formula & space group & case & theory & result & experimental value \\
\hline
ordered Ca$_{0.5}$Sr$_{0.5}$F & C2/m, no. 12 & - & r²SCAN & lattice constant a 6.902 Å; lattice constant b 3.989 Å; lattice constant c 6.887 Å; density 3.079 g/cm³; mean distance to the nearest neighbour 2.438 Å; mean distance from Ca to its 6 nearest neighbours 2.429 Å & - \\
K$_2$SiH$_6$ & Fm$\bar{3}$m, no. 225 & - & HSE06 & lattice constant a 7.812 Å; density 1.565 g/cm³; mean distance to the nearest neighbour 1.867 Å & a = 7.843 Å (powder X-ray diffraction) \\
AgBr3 & R-3m & - & r²SCAN & lattice constant a 4.237 Å; lattice constant c 24.23 Å; density 4.596 g/cm³; mean distance to the nearest neighbour 2.641 Å & - \\
CsAgPo & P4/nmm & +3% biaxial strain in the (001) plane & HSE06 & lattice constant a 5.351 Å; lattice constant c 8.388 Å; density 6.218 g/cm³; mean distance to the nearest neighbour 3.315 Å; shortest distance from Ag to its first shell of neighbours 3.070 Å; longest distance from Ag to its first shell of neighbours 3.070 Å & - \\
SnC (tin carbide) & P4$_2$/mnm, no. 136 & uniaxially strained by +1% along [001] & r²SCAN & lattice constant a 6.133 Å; lattice constant c 3.601 Å; density 6.409 g/cm³; mean distance to the nearest neighbour 2.165 Å; shortest distance from C to its first shell of neighbours 2.165 Å; longest distance from C to its first shell of neighbours 2.217 Å & - \\
Cu$_4$ZrS$_4$ (copper zirconium sulfide) & I$\bar{4}$2m, no. 121 & -1.6% (110) biaxial strain & r²SCAN & lattice constant a 5.537 Å; lattice constant c 10.57 Å; density 4.857 g/cm³; mean distance to the nearest neighbour 2.298 Å; shortest distance from Zr to its first shell of neighbours 2.386 Å; longest distance from Zr to its first shell of neighbours 2.403 Å & - \\
AgAlSe2 & P-4m2 & +2.4% biaxial strain in the (001) plane & r²SCAN & lattice constant a 4.033 Å; lattice constant c 6.145 Å; density 4.865 g/cm³; mean distance to the nearest neighbour 2.484 Å; shortest distance from Al to its first shell of neighbours 2.429 Å; longest distance from Al to its first shell of neighbours 2.429 Å & unstrained AgAlSe2 (chalcopyrite, I-42d): density 4.99 g/cm³ (298 K) \\
GaBr$_2$I & P6$_3$/mmc, no. 194 & - & r²SCAN & lattice constant a 4.681 Å; lattice constant c 17.24 Å; density 3.618 g/cm³; mean distance to the nearest neighbour 2.828 Å & - \\
tetragonal RuSrO$_3$ & I4/mcm, no. 140 & -1% (110) biaxial strain & r²SCAN & lattice constant a 5.506 Å; lattice constant c 7.897 Å; density 6.569 g/cm³; mean distance to the nearest neighbour 2.086 Å; shortest distance from O to its first shell of neighbours 1.961 Å; longest distance from O to its first shell of neighbours 1.991 Å & unstrained RuSrO3 (orthorhombic, Pnma): density 6.484 g/cm³ \\
anatase-type ZrO$_2$ & - & at p = 12 GPa & HSE06 & lattice constant a 3.947 Å; lattice constant c 10.38 Å; density 5.064 g/cm³; mean distance to the nearest neighbour 2.031 Å; shortest distance from O to its first shell of neighbours 2.031 Å; longest distance from O to its first shell of neighbours 2.112 Å & ZrO2 (phase not stated) at ambient pressure: density 6.1 g/cm³ (ceramic, hot isostatically pressed) \\
Cs$_2$NaCdF$_6$ (cesium sodium cadmium fluoride) & Fm$\bar{3}$m, no. 225 & at p = 4 GPa & r²SCAN & lattice constant a 8.680 Å; density 5.232 g/cm³; mean distance to the nearest neighbour 2.321 Å; mean distance from the Cd site to its 6 nearest neighbours 2.121 Å & - \\
LaAg2Sn2 & I4/mmm & - & r²SCAN & lattice constant a 4.565 Å; lattice constant c 11.85 Å; density 7.963 g/cm³; mean distance to the nearest neighbour 2.919 Å & - \\